First-principles data

Formula  Space group  Case  Theory  Remark  Cell volume per atom [Å^3/atom]  observed
Ti3Sn  Cmcm  +2% biaxial strain in the (010) plane  PBE  -  18  -
β-Si3N4  P63/m  +0.8% uniaxial strain along [0001]  GFN1-xTB (tight binding)  -  11  unstrained Si3N4 (P63/m): volume = 10.39 Å³/atom (200 K, diffraction)
In₃BN₄  #6  -  PET-OMat-S (machine-learned potential)  -  13  -
Ag₂BiAsS₄  #12  -  PET-OMat-S+D3(BJ) (machine-learned potential)  -  20  -
RuNiGe₂  #11  -2.4% equibiaxial strain in (001)  PBEsol  -  14  -
wurtzite HgTe  P63mc  +1.5% biaxial strain in the (11-20) plane  PBEsol  -  36  unstrained HgTe (F-43m): volume = 33.85 Å³/atom (diffraction)
GeSi₃O₈  #47  under an applied pressure of 15 GPa  PBEsol  -  8  -
ZrHf₃C₃Sn  #156  under an applied pressure of 6 GPa  PET-OMAD-S (machine-learned potential)  -  16  -
In₂BrI  #8  -1% equibiaxial strain in (001)  LDA  -  31  -
Al₂AsSb  #160  -  PBE  -  27  -
ZrReB₄  #187  -  SevenNet-l3i5 (machine-learned potential)  -  10  -
GeSiO4  Cmmm  -  PET-OMAD-S (machine-learned potential)  -  9  -
wurtzite gallium arsenide  -  -  LDA  -  22  GaAs (F-43m): volume = 22.59 Å³/atom (diffraction)
NiMn  #166  +3% equibiaxial strain in (0001)  LDA  -  10  unstrained NiMn (P4/mmm): volume = 11.89 Å³/atom (diffraction)
ZrP (zirconium monophosphide)  #225  -  PBE  -  18  volume = 18.30 Å³/atom (diffraction)
hcp Ru  P63/mmc  +2% biaxial strain in the (0001) plane  PBEsol  -  14  unstrained Ru (P63/mmc): volume = 13.57 Å³/atom (diffraction)
In₃GaSe₄  #156  [0001] axis strained uniaxially by -0.5%  LDA  -  27  -
In3AlSb4  R3m  -  WC  -  34  -
CuZr  Cm  -1% biaxial strain in the (010) plane  EAM (force field)  doubtful: it relaxed to a cell whose proportions differ from the given one's by over 8%  18  -
B2NP  P-6m2  -  r2SCAN+D3(BJ)  -  13  -
CoFe₂O₄ (cobalt ferrite)  #227  -  LAK  doubtful: the cell isn't fully relaxed  11  -
Y₂O₃ (yttria)  #166  -  LDA  -  20  Y2O3 (Ia-3): volume = 14.89 Å³/atom (diffraction)
HfZrNbN₃  #107  +1.6% equibiaxial strain in (001)  r2SCAN  -  12  -
FeCoNi₂  #51  -  EAM (force field)  -  11  -
β-SrBr2  Fm-3m  -  PBEsol  -  33  SrBr2 (P4/n): volume = 32.22 Å³/atom (diffraction)
Mo₄STe₇  #6  -  LDA  -  24  -
Ta4CN  P312  +0.8% biaxial strain in the (11-20) plane  PBEsol  -  13  -
MgCo₆P₄  #187  [0001] axis strained uniaxially by -1%  r2SCAN  -  11  unstrained MgCo6P4 (P-6m2): volume = 11.62 Å³/atom (diffraction)
Be2BiI  P3m1  -  RPBE+D3  -  27  -
PbAl₂Te₄  #97  -  PET-OMat-S (machine-learned potential)  -  33  -
LiNbSO  #25  [100] axis strained uniaxially by -1.6%  MACE-MPA-0 (machine-learned potential)  -  16  -
Hf₅TiN₆  #123  [100] axis strained uniaxially by -2%  PBEsol  -  11  -